Calculated properties

Crystal  Space group  Case  Functional  Remark  Result  measured
chalcopyrite MgGeAs$_{2}$  -  +1.2% isotropic strain within the (100) plane  DFT (r2SCAN)  -  electron band mass 0.10 m_0  -
Cl  I-43m  -  mBEEF  -  m$_{h}$* (harmonic average over directions) 3.278 m_0  -
hafnium indium phosphide Hf$_{2}$InP  No. 194  +0.75% isotropic strain within the (0001) plane  DFT (r2SCAN)  -  V/N 20.6 Å³ per atom  -
monoclinic ZrO$_{2}$  No. 14  +4.5% shear deformation between [010] and [100]  LAK  doubtful: the k-points may have missed a band edge, or a crossing of bands  electron band mass 2.19 m_0  -
intermetallic Cu$_{2}$NiSn$_{3}$  No. 65  -  BEEF-vdW  -  average DOS within approximately ±0.2 eV of the Fermi level 0.466 states/eV per atom  -
Mg2InBi5  I4/mmm  -  PET-OMat-S (machine-learned potential)  doubtful: it relaxed to a cell whose proportions differ from the given one's by over 8%  G$_{VRH}$ 4.21 GPa; Young's modulus (Voigt–Reuss–Hill average) 12.23 GPa; c$_{11}$ 48.28 GPa; c$_{12}$ 45.13 GPa; c$_{13}$ 37.14 GPa; c$_{33}$ 53.45 GPa  -
cadmium hafnium fluoride CdHfF$_{6}$  No. 143  -  SevenNet-l3i5 (machine-learned potential)  -  bulk modulus 14 GPa  -
intermetallic Pd$_{3}$In  No. 221  uniaxial [111] strain of -0.8%  HSE03  -  calculated E$_{g}$ 0.00 eV  -
Ga2Al4N3P3  Cm  +2% biaxial strain in the (100) plane, other dimensions held  PET-OMAD-S (machine-learned potential)  -  E(ε) − E(0) 10.05 meV per atom; half-trace of the in-plane stress tensor (compression negative) 5.158 GPa  -
Cu$_{4}$HfGeO$_{8}$  No. 12  -  SevenNet-l3i5 (machine-learned potential)  without LO-TO splitting  highest Γ-point phonon frequency 651 cm^-1  -
intermetallic Mn$_{5}$Pd  No. 38  -  DFT (r2SCAN)  -  V/N 11.2 Å³ per atom  -
nickel boride Ni$_{3}$B  No. 121  constrained to the Fe$_{3}$B lattice  DFT-PBEsol  -  average DOS within approximately ±0.4 eV of the Fermi level 0.858 states/eV per atom  -
Ti3Ga  I4/mmm  +2% biaxial strain in the (001) plane  WC  -  average DOS within approximately ±0.2 eV of the Fermi level 1.009 states/eV per atom; mean carrier speed at the Fermi energy 2.334 10⁵ m/s  -
Co3Cu2AgIn2  R3m  -  PET-OMat-S (machine-learned potential)  -  heat of formation 0.23 eV/atom  -
C$_{8}$H$_{6}$S$_{2}$  No. 14  -  HSE06+D3(BJ)  -  V/N 11.5 Å³ per atom  volume 11.96 Å³/atom (173 K, diffraction)
Cs$_{4}$RbAuO$_{2}$Te  No. 123  constrained to the Cs$_{4}$RbAuO$_{2}$Se lattice  rSCAN  -  calculated min. direct gap 1.466 eV  -
ordered Ba$_{1.5}$Sr$_{0.5}$GeO$_{3}$  No. 164  +2% biaxial strain in (10$\bar{1}$0), no Poisson relaxation  PET-OMat-S (machine-learned potential)  -  E(ε) − E(0) 5.737 meV per atom; half-trace of the in-plane stress tensor (compression negative) 2.363 GPa  -
TaGeW$_{2}$Si$_{2}$  No. 38  10 GPa  hybrid DFT (HSE06)  -  V/N 14.3 Å³ per atom  -
ordered Mg$_{0.5}$Hg$_{0.5}$S  No. 26  -  DFT-PBEsol  -  bulk modulus 58 GPa  -
cesium lithium zirconium fluoride CsLiZrF$_{6}$  No. 149  +3% isotropic strain within the (0001) plane  vdW-DF-cx  -  calculated E$_{g}$ 6.92 eV  -
barium gold phosphide BaAuP  No. 187  uniaxial [0001] strain of +1.5%, laterally clamped  DFT (r2SCAN)  -  ⟨d$_{NN}$⟩ 2.847 Å; shortest P–neighbor distance in the first coordination shell 2.549 Å; longest P–X distance (X = first-shell neighbor) 2.550 Å  -
NbFeGa5  P4/mmm  -  PET-OMat-S (machine-learned potential)  -  bulk modulus 111 GPa  -
ordered Mg$_{3}$In$_{0.5}$Al$_{0.5}$  No. 123  -  mBEEF  doubtful: it includes the strain energy of another functional's geometry  heat of formation -0.05 eV/atom  -
intermetallic Co$_{4}$CuIn$_{3}$  No. 123  -  DFT-PBEsol  without LO-TO splitting  highest Γ-point phonon frequency 242 cm^-1  -
intermetallic TaPt$_{6}$Ga  No. 123  -  PET-MAD-S 1.6 (machine-learned potential)  without LO-TO splitting  highest Γ-point phonon frequency 173 cm^-1  -
O1-NiO$_{2}$  No. 164  +3.38% shear deformation between [11$\bar{2}$0] and [1$\bar{1}$00]  HSE06+D3  -  calculated min. direct gap 2.788 eV; m$_{h}$* (harmonic average over directions) 1.754 m_0; E(ε) − E(0) 5.691 meV per atom; τ$_{shear}$ 5.337 GPa  -
copper manganese iodide Cu$_{2}$MnI$_{4}$  No. 42  -  DFT (r2SCAN)  -  net magnetization 0.00 Bohr magnetons per atom  -
KCNO  No. 57  -  DFT-PBEsol  -  heat of formation -1.01 eV/atom  -
TlH$_{2}$N  No. 11  +1.5% isotropic strain within the (001) plane  vdW-DF2  doubtful: a label or description may not fit the structure that was computed  m$_{h}$* (harmonic average over directions) 0.794 m_0  -
Ga$_{6}$NP$_{5}$  No. 156  +1% isotropic strain within the (0001) plane  PET-OMat-S (machine-learned potential)  -  V/N 19.6 Å³ per atom  -
Cd2HfTiO6  R3  +3% uniaxial strain along [0001]  hybrid DFT (HSE06)  -  V/N 12.7 Å³ per atom  -
intermetallic Ti$_{2}$Mo$_{3}$  No. 166  constrained to the V$_{2}$Mo$_{3}$ lattice  DFT (r2SCAN)  -  ⟨d$_{NN}$⟩ 2.618 Å; mean bond length between the Ti site and its 14 nearest neighbours 2.844 Å  -